Within DFT (PBEsol), M-type lutetium tantalate (biaxial ε$_∥$ = +1%, (001) plane) (remark: doubtful) is found to have an electron effective mass m* of 1.54 m_e.
Within DFT (PBEsol), ZrNiGe$_4$ (zirconium nickel germanide) (P4/mmm) ((001) in-plane biaxial strain of +2%, no out-of-plane cell relaxation) is found to have a density of states within about 0.2 eV of the Fermi energy of 0.460 states/eV per atom, a strain energy of 8.642 meV atom⁻¹ and a ⟨σ$_∥$⟩ (tension positive) of 4.146 GPa.
H$_8$P$_2$ClF (F-43m) was studied in vdW-DF3-opt1, where its enthalpy of formation equals -0.4 eV/atom.
Within r2SCAN meta-GGA, BeGeP₄SnZn (Aem2) is found to have a volume per atom of 20 Å³/atom.
Within DFT (PBEsol), Ga3BN2P2 (Pm) (on the lattice of Ga3BN2As2) is found to have an average nearest-neighbor distance of 1.926 Å and a mean first-shell distance at the P site of 2.600 Å.
Ta3W3Mo2 (Immm) was studied in MACE-MPA-0 (machine-learned potential), where its volume per atom equals 17 Å³/atom.
RuO4 (C2/c) (-1% biaxial strain in the (001) plane) was studied in rev-vdW-DF2, where its strain energy equals 0.508 meV atom⁻¹ and its ⟨σ$_∥$⟩ (tension positive) equals -0.317 GPa.
Within PET-MAD-S 1.6 (machine-learned potential), InIrF$_6$ (indium iridium fluoride) (R-3) (remark: without LO-TO splitting) is found to have a highest Γ-point phonon frequency of 587 1/cm.
MgSc$_3$O (magnesium scandium oxide) (Pm-3m) was studied in SevenNet-0 (machine-learned potential) (remark: without LO-TO splitting), where its highest Γ-point phonon frequency equals 399 1/cm.
Within optB86b-vdW, CaLaY$_2$Te$_4$ (calcium lanthanum yttrium telluride) (Imma) (Imma configuration, 62% heteroatomic pairs) is found to have a density of states within about 0.4 eV of the Fermi energy of 0.572 states/eV per atom.
Within HISS, pyrolusite (manganese dioxide) (biaxial ε$_∥$ = +1.5%, (001) plane) is found to have a calculated direct band gap of 2.358 eV and a largest single-site spin moment (m$_{max}$) of 2.581 μB. As measured, unstrained MnO2 (P42/mnm) has a band gap of 0.26 eV (powder). As measured, unstrained MnO2 (rutile, P42/mnm) has an ordered moment of 2.34 μB (for Mn, neutron scattering).
Cd$_3$MgS$_3$Se (P4/mmm) was studied in r2SCAN meta-GGA, where its enthalpy of formation equals -0.9 eV/atom.
Within r2SCAN meta-GGA, Na2AlH5 (P4/mmm) (+1.2% biaxial strain in the (110) plane) is found to have a direction-averaged hole mass m$_h$ (harmonic mean) of 0.934 m_e, a median photon energy hν for optical transitions of 7.588 eV, a strain energy of 0.562 meV atom⁻¹ and a ⟨σ$_∥$⟩ (tension positive) of 0.674 GPa.
Ta5VRhNi (P1) (P1 order with 58% unlike pairs) was studied in DFT-LDA, where its density of states within about 0.4 eV of the Fermi energy equals 0.963 states/eV per atom.
Within DFT-LDA, Ru$_4$Pt intermetallic (Immm) (at the lattice parameters of Ru$_4$Ni) is found to have a density of states within about 0.2 eV of the Fermi energy of 0.813 states/eV per atom.
Within PBEsol+DMFT, RuLaBa₂O₆ (R-3) (+1% uniaxial strain parallel to [0001]) is found to have a calculated band gap of 1.1 eV.